Computed values

formula, space group, system, functional, remark, result, lab value
Ge2N2O, "Cmc2_1, no. 36", +2.4% uniaxial strain along [001], PET-OMat-S (machine-learned potential), -, V/N 15 A^3/atom, unstrained Ge2N2O (Cmc21): volume = 13.68 Å³/atom (diffraction)
CoCuTi2, "P4/mmm, no. 123", -, GGA-PBEsol, -, minimum optical phonon frequency ω_min at the Γ point (imaginary modes negative) 102.1 cm^-1, -
elpasolite BiCs2F6Na, -, -, GGA-PBEsol, -, calculated smallest valence-to-conduction band gap at the same k-point 5.115 eV, -
Ge2SSe, "Pm, no. 6", "+3% biaxial strain in the (001) plane, other dimensions held", HSE06@PBE, -, calculated smallest valence-to-conduction band gap at the same k-point 1.783 eV, "unstrained Ge2SSe (alloy, Pnma): smallest direct gap = 1.38 eV (polarised absorption and photoreflectance)"
Ba3Hf2O12SrZr2, "I4mm, no. 107", -, GGA-PBE, doubtful: it includes the strain energy of another functional's geometry, ΔHf -3.4 eV atom⁻¹, -
InO5V2, "Pmmn, no. 59", -, PBE+U, -, lattice constant a 3.371 Å; lattice parameter b 12.06 Å; lattice constant c 5.062 Å, -
Au2Cu, "P-3m1, no. 164", +0.75% biaxial strain in the (0001) plane, AM05, -, V/N 15 A^3/atom, -
As6GaIn5, "P-4m2, no. 115", at 1 GPa, GGA-PBEsol, without LO-TO splitting, highest Γ-point phonon frequency 243 cm^-1, -
BaSrHfNbO6, F-43m, -, r²SCAN, -, V/N 14 A^3/atom, -
Mg4O6SnZn, "P2/m, no. 10", at 6 GPa, PBEsol+D3(BJ), -, calculated smallest valence-to-conduction band gap at the same k-point 1.252 eV, -
FeLiMg6O8, "P4/mmm, no. 123", -, PBE+U, -, ΔHf -2.8 eV atom⁻¹, -
BST50, "Fm-3m, no. 225", -3% uniaxial strain along [111], BLYP, -, hole effective mass mh* harmonically averaged over directions 1.179 m0, -
CuPt-ordered AsIn2P, "R3m, no. 160", +3% biaxial strain in the (10-10) plane, PET-OMAD-S (machine-learned potential), -, energy difference ΔE with respect to the unstrained lattice 15.53 meV/atom; mean biaxial stress (tension positive) 3.005 GPa, -
HfO6Sr2Zr, "P4mm, no. 99", -, SevenNet-l3i5 (machine-learned potential), without LO-TO splitting, highest Γ-point phonon frequency 745 cm^-1, -
HfS8Zr3, "C222, no. 21", -, DFT-LDA, -, incompressibility 62 GPa, -
Ge2O6TiZr, "P4mm, no. 99", -, GGA-PBE, -, V/N 14 A^3/atom, -
CoFe2, "Fmmm, no. 69", -, GGA-PBE, -, ΔHf 0.0 eV atom⁻¹, -
cuprokalininite (copper thiochromite), -, at 5 GPa, vdW-DF-cx, -, calculated Eg 0.0 eV, "CuCr2S4 (spinel, Fd-3m) at ambient pressure: band gap = 0 eV (metallic, no gap)"
N3Nb2Zr, "Immm, no. 71", +1% biaxial strain in the (001) plane, GGA-PBEsol, -, density of states within about 0.2 eV of the Fermi energy 0.408 states/eV per atom; energy difference ΔE with respect to the unstrained lattice 3.651 meV/atom; mean biaxial stress (tension positive) 5.332 GPa, -
Pb2ZrTiO6, Pmm2, -0.75% biaxial strain in the (001) plane, rev-vdW-DF2, doubtful, conduction-band effective mass 1.07 m0, -
HfO5W, "I4mm, no. 107", -, r2SCAN+rVV10, -, conduction-band effective mass 0.48 m0, -
AsMnSbV, "P3m1, no. 156", -, PET-OMat-S (machine-learned potential), -, incompressibility 67 GPa, -
GaGe2ScTe5, "P3m1, no. 156", -, rVV10, -, ΔHf -0.4 eV atom⁻¹, -
GeO4Si, "I-4, no. 82", -, MACE-MPA-0 (machine-learned potential), -, V/N 16 A^3/atom, -
Ba2O6PbSn, "P4/mmm, no. 123", -, AM05, doubtful, density of states within about 0.2 eV of the Fermi energy 0.052 states/eV per atom, -
NbO5Ta, "Pm, no. 6", "+2% uniaxial strain along [001], other dimensions held", DFT-LDA, -, "energy difference ΔE with respect to the unstrained lattice 5.664 meV/atom; σ (uniaxial, tension positive) 6.944 GPa", -
Ni7PdSi8, "Cm, no. 8", -1% biaxial strain in the (001) plane, MACE-MPA-0 (machine-learned potential), -, energy difference ΔE with respect to the unstrained lattice 1.902 meV/atom; mean biaxial stress (tension positive) -2.481 GPa, -
AlGaNP, "R3m, no. 160", -, PET-MAD-S 1.6 (machine-learned potential), -, ΔHf -0.5 eV atom⁻¹, -
BrIn2N, "R3m, no. 160", at 2 GPa, MACE-MPA-0 (machine-learned potential), -, V/N 24 A^3/atom, -
potassium fluoride, -, 2D form, r²SCAN, -, in-plane ⟨Y2D⟩ 35.18 N/m, -
Cd2SeTe, "R3m, no. 160", -, r²SCAN, -, calculated smallest valence-to-conduction band gap at the same k-point 0.653 eV, -
AlAsGaSb, "R3m, no. 160", -, SevenNet-l3i5 (machine-learned potential), -, elastic stiffness coefficient c44 21.65 GPa, -